Calculated properties

SrMgGe (Pnma)
functional: r²SCAN
computed smallest direct gap: 0.32 eV

MgNa₂S₂ (Ibam)
functional: HSE06
computed smallest direct gap: 3.77 eV
density: 1.98 g/cc
E_hull (compound itself excluded from the hull): 25 meV per atom

RbCaScS3 (P21/m)
functional: HSE06
computed smallest direct gap: 2.80 eV

CaCu2ZnO4 (P42/mmc)
functional: HSE06
computed smallest direct gap: 2.73 eV

Cu2FeGaS4 (P21)
functional: HSE06
computed smallest direct gap: 1.75 eV
computed band gap including spin-orbit coupling: 1.68 eV

Cs2MnTe2 (Ibam)
functional: HSE06
computed smallest direct gap: 3.35 eV

AlBCoCrSe₆ (P1̄)
functional: r²SCAN+rVV10
computed smallest direct gap: 0.59 eV

spinel trisilicon tetranitride
functional: HSE06
computed smallest direct gap: 4.80 eV
experiment: band gap 4.8 eV (cubic spinel, powder, soft X-ray absorption and emission spectroscopy)

rock-salt BaTe (Fm-3m)
functional: HSE06
computed smallest direct gap: 2.72 eV

Ba₂O₈S₂ (Pm)
functional: HSE06
computed smallest direct gap: 5.21 eV
computed band gap including spin-orbit coupling: 5.11 eV

MoOS₃Sr₂ (Cmcm)
functional: r²SCAN
computed smallest direct gap: 0.38 eV

TaCO4 (R-3)
functional: r²SCAN+rVV10
computed smallest direct gap: 3.68 eV

Si₃Tc₂Zn (C2/c)
functional: HSE06
computed smallest direct gap: 0.90 eV

BaMg₂P₂ (P3̄m1)
functional: HSE06
computed smallest direct gap: 2.50 eV

Be₂MgTe₅Zn₂ (P2₁)
functional: r²SCAN+rVV10
computed smallest direct gap: 2.65 eV

GaLaS₅Sr₂ (Pnma)
functional: r²SCAN
computed smallest direct gap: 3.13 eV

AlAs₃CdGe (C2)
functional: r²SCAN+rVV10
computed smallest direct gap: 0.62 eV

Ni2FeRuO6 (R3)
functional: r²SCAN+U
computed smallest direct gap: 1.36 eV

AsGaSZn (R3m)
functional: HSE06
computed smallest direct gap: 1.84 eV
density: 4.66 g/cc
E_hull (compound itself excluded from the hull): 39 meV per atom

ordered Sr₀.₅Ca₀.₅CO₃ (R3̄)
functional: HSE06
computed smallest direct gap: 7.11 eV

AgBi₂O₆Sb (R3)
functional: r²SCAN+rVV10
computed smallest direct gap: 3.04 eV

O₆RuY₂Zn (P2₁2₁2₁)
functional: r²SCAN
computed smallest direct gap: 0.23 eV

GeN₂SSi (P1̄)
functional: r²SCAN+rVV10
computed smallest direct gap: 2.26 eV

P8O17 (P21/m)
functional: HSE06
computed smallest direct gap: 6.22 eV